Computed values

Crystal  Symmetry  Case  lab value  Functional  Remark  Result
Sc5Zr3Mg6  #38  ordered, space group Amm2, 62% unlike pairs  -  DFT (r2SCAN)  -  unit cell dimension a 4.578 angstrom; cell length b 4.598 angstrom; lattice parameter c 31.05 angstrom; ρ_calc 3.273 g/cc; nearest-neighbor distance averaged over all atoms 3.130 angstrom
PbSr2H8  #12  -  -  MACE-MPA-0 (machine-learned potential)  -  cell volume per atom 16 Å3/atom
MnGaGe  P4/nmm  -  net moment 0.553 μB/atom (at 4.2 K, from the saturation magnetisation)  SOGGA  -  total magnetic moment per atom 0.6 Bohr magnetons per atom
AlIrCo  #216  -  -  DFT-PBEsol  -  electronic density of states near the Fermi level (within about 0.2 eV) 0.718 states/eV per atom; ⟨vF⟩ 3.417 10⁵ m/s; spin polarization near the Fermi level -63.98 %; highest spin moment of any atom 1.763 μ_B
Ca2Ta2O7  Fd-3m  -0.5% uniaxial strain along [110]  -  DFT-PBEsol  -  directionally averaged hole effective mass (harmonic mean) 1.560 m₀; strain energy Es 0.333 meV per atom; stress along the uniaxial loading direction (positive for tension) -1.303 GPa
Pd5Pt2Co  #139  ferromagnetic (101) planes stacked antiferromagnetically  -  DFT (r2SCAN)  doubtful: the cells may be in different spin or electronic states, so their differences needn't come from the stated change  electronic density of states near the Fermi level (within about 0.4 eV) 1.247 states/eV per atom
GaCdAg6  #123  -  -  WC  -  electronic density of states near the Fermi level (within about 0.2 eV) 0.297 states/eV per atom
CoPtNi2Si4  I4mm  -2.4% biaxial strain in the (001) plane  -  HISS  -  cell volume per atom 11 Å3/atom
In3NaP2Te2  #115  with the lattice vectors of AgIn3P2Te2  -  N12  -  theoretical Eg^dir 0.849 eV
Co8Fe  #139  under uniaxial strain of +1.6% in the [100] direction, other dimensions fixed  -  PET-OMat-S (machine-learned potential)  -  strain energy Es 2.694 meV per atom; stress along the uniaxial loading direction (positive for tension) 4.798 GPa
Mo5Ru3Ni2  Cm  at 2.5 GPa  -  DFT (r2SCAN)  -  cell volume per atom 14 Å3/atom
VZrHfTe6  #8  ferromagnetic (010) planes stacked antiferromagnetically  -  rVV10  -  total magnetic moment per atom 0.0 Bohr magnetons per atom
CoNi6Si7  #123  -  -  r2SCAN+rVV10  -  electronic density of states near the Fermi level (within about 0.4 eV) 0.335 states/eV per atom
CaAg  Pm-3m  -  -  hybrid DFT (HSE06)  -  bulk elastic modulus 34 GPa
GaAlAs2  C2/m  -  -  DFT-PBEsol  -  G_VRH 37.88 GPa; Young's modulus (Voigt–Reuss–Hill average) 95.15 GPa; Hill-averaged Poisson ratio 0.256; empirically predicted hardness HV 5.720 GPa; isotropic aggregate VP 5.132 km/s
TaNb2MoS8  Pmm2  +0.5% uniaxial strain along [100]  -  r2SCAN+D3(BJ)  -  theoretical Eg 0.0 eV
Ni5IrTaTi  #25  -1.5% biaxial (010) strain at constant perpendicular cell length  -  DFT-PBEsol  -  strain energy Es 9.927 meV per atom; mean biaxial stress (tension positive) -9.091 GPa
HfScMg  #107  -  -  HSEsol  -  electronic density of states near the Fermi level (within about 0.2 eV) 0.412 states/eV per atom; ⟨vF⟩ 4.617 10⁵ m/s
CdCu2SiS2Se2  #5  -  -  DFT (r2SCAN)  -  theoretical Eg 1.1 eV
BiY4SbS4  #123  -  -  OFR2  -  theoretical Eg 0.0 eV
Ir2FeHf3  #123  (001) plane strained biaxially by -1.2%  -  SOGGA  -  spin polarization near the Fermi level 21.49 %; highest spin moment of any atom 1.050 μ_B; strain energy Es 3.928 meV per atom; mean biaxial stress (tension positive) -2.471 GPa
AlLiC4N4  #215  -  -  PET-OMAD-S+D3(BJ) (machine-learned potential)  -  G_VRH 1.68 GPa; Young's modulus (Voigt–Reuss–Hill average) 4.96 GPa; C11 32.44 GPa; C12 31.80 GPa; C44 4.22 GPa; Hill-averaged Poisson ratio 0.474
InHf2Te4  #10  [010] axis strained uniaxially by +1%  -  DFT (r2SCAN)  -  unit cell dimension a 6.922 angstrom; cell length b 4.035 angstrom; lattice parameter c 8.537 angstrom; ρ_calc 6.841 g/cc; nearest-neighbor distance averaged over all atoms 2.966 angstrom; minimum first-shell distance around In 3.379 angstrom
Bi2ZnNi9  #123  -  -  SevenNet-0 (machine-learned potential)  -  lowest ω_opt(Γ) (< 0 if imaginary) 54.88 cm-1
Cu4Ba4TeSSe4  #2  -  -  DFT-PBEsol  -  cell volume per atom 25 Å3/atom
C10H5ClS3  #2  -  -  HSE06+D3  -  electron effective mass 3.53 m₀
NaAlSe2  I-42d  +0.8% uniaxial strain along [110]  unstrained NaAlSe2 (C2/c): volume 24.88 Å³/atom (diffraction)  hybrid DFT (HSE06)  -  cell volume per atom 26 Å3/atom
Al4GaCo5  #123  -  -  DFT (r2SCAN)  -  cell volume per atom 11 Å3/atom
K2AuCuSe2  C2/m  -0.75% biaxial strain in the (010) plane  -  DFT (r2SCAN)  -  strain energy Es 0.740 meV per atom; mean biaxial stress (tension positive) -0.459 GPa
Sr2ZrPt3Sb4  P-4m2  -2.4% biaxial strain in the (001) plane  -  CHGNet 0.3.0 (machine-learned potential)  doubtful: it relaxed to a cell whose proportions differ from the given one's by over 8%  cell volume per atom 24 Å3/atom
C8H4N2Se2  #14  external pressure of 1 GPa  -  optB88-vdW  -  theoretical Eg^dir 2.739 eV
Ba2AlNbO6  Fm-3m  -  -  SevenNet-l3i5 (machine-learned potential)  -  isotropic aggregate VP 6.671 km/s; speed of sound (shear waves, polycrystal) 3.741 km/s; Debye characteristic temperature from elastic data 525.2 K